First-principles data

## Al2TlMg2 (space group P2/m)
DFT-LDA results
remark: doubtful
DOS within ~0.2 eV of E_F: 0.346 states/eV per atom

## ScGe2 (space group Cmcm), +1.12% shear strain between [100] and [001]
r²SCAN results
DOS within ~0.2 eV of E_F: 0.377 states/eV per atom
strain energy: 0.623 meV per atom
shear component of the stress tensor: 0.965 GPa

## SnMgCs2Se4 (space group I-42m)
PET-MAD-S 1.6 (machine-learned potential) results
bulk modulus: 21 GPa

## CaTiN2 (space group I-42d)
GGA-PBEsol results
hole effective mass (harmonic mean over directions): 1.087 m₀

## Al2Au6Ni3Ir (space group P3m1)
DFT-LDA results
remark: doubtful: it includes the strain energy of another functional's geometry
heat of formation: 0.02 eV atom⁻¹

## C26H10F2N4S2 (space group P-1), at a pressure of 1 GPa
r2SCAN+D3(BJ) results
remark: doubtful
hole effective mass (harmonic mean over directions): 1.614 m₀

## PtTi (space group R-3m)
HSE results
DOS within ~0.4 eV of E_F: 0.925 states/eV per atom

## CsLiTlBi (space group R3m)
MACE-MPA-0 (machine-learned potential) results
C44: 7.57 GPa
Hill-averaged Poisson ratio: 0.294
longitudinal sound speed in the polycrystalline material: 2.048 km/s
transverse sound velocity v_t of the polycrystalline aggregate: 1.107 km/s
θ_D from the mean sound velocity: 108.6 K

## Li2PtF6 (space group Fm-3m)
HSE results
theoretical E_g (direct): 4.791 eV

## GaPtTi4 (space group I422)
GGA-PBEsol results
DOS within ~0.2 eV of E_F: 1.282 states/eV per atom

## TiNi3Si2 (space group C2/m), on the lattice of ZrNi3Si2
GGA-PBEsol results
DOS within ~0.4 eV of E_F: 0.694 states/eV per atom

## Pb2GeTe3 (space group Immm)
PET-MAD-S 1.6 (machine-learned potential) results
bulk modulus: 40 GPa

## Al9Rh5Cu (space group R3)
DFT-LDA results
DOS within ~0.4 eV of E_F: 0.433 states/eV per atom

## LaPtGaN (space group P4/nmm)
HSE results
DOS within ~0.2 eV of E_F: 0.227 states/eV per atom

## LaCmBr3Cl3 (space group P-6), under uniaxial strain of +3% in the [11-20] direction
MVS results
maximum local spin moment: 6.579 Bohr magnetons

## BaB6 (space group Pm-3m)
GGA-PBEsol results
V/N: 10.9 Å³ per atom
measured: volume 11.11 Å³/atom (diffraction)

## filled skutterudite Ru4LaSb12
rev-vdW-DF2 results
theoretical band gap E_g: 0.00 eV
measured: band gap 0 eV (filled skutterudite, a metal, no gap)

## Ta2Ge (space group I4/mcm)
r²SCAN results
a-axis length: 6.191 Å
unit cell dimension c: 5.239 Å
volumetric mass density: 14.37 g/cm3
average nearest-neighbor distance: 2.651 Å

## Cs2Cu2HfTe4 (space group C222)
r²SCAN results
hole effective mass (harmonic mean over directions): 1.019 m₀
median optical transition energy: 4.623 eV

## Ta3N5 (space group Cmcm)
HSE06@PBE results
theoretical E_g (direct): 2.651 eV

## Ag2PbGeO4 (space group I222), at a pressure of 12 GPa
SevenNet-0 (machine-learned potential) results
V/N: 13.6 Å³ per atom

## beta-Li3TaO4 (space group C2/c), -3% uniaxial strain along [100]
MACE-MPA-0 (machine-learned potential) results
V/N: 9.6 Å³ per atom
measured: unstrained Li3TaO4 (C2/c): volume 9.43 Å³/atom (293 K, diffraction)

## Cd4BeSe3Te2 (space group Imm2)
r²SCAN results
volumetric mass density: 5.490 g/cm3
average nearest-neighbor distance: 2.618 Å
a-axis length: 4.277 Å
lattice constant b: 4.313 Å
unit cell dimension c: 31.18 Å
mean Cd-site bond distance (CN = 4): 2.711 Å

## Ca7Sb3O2 (space group I4/mmm)
r²SCAN results
bulk modulus: 52 GPa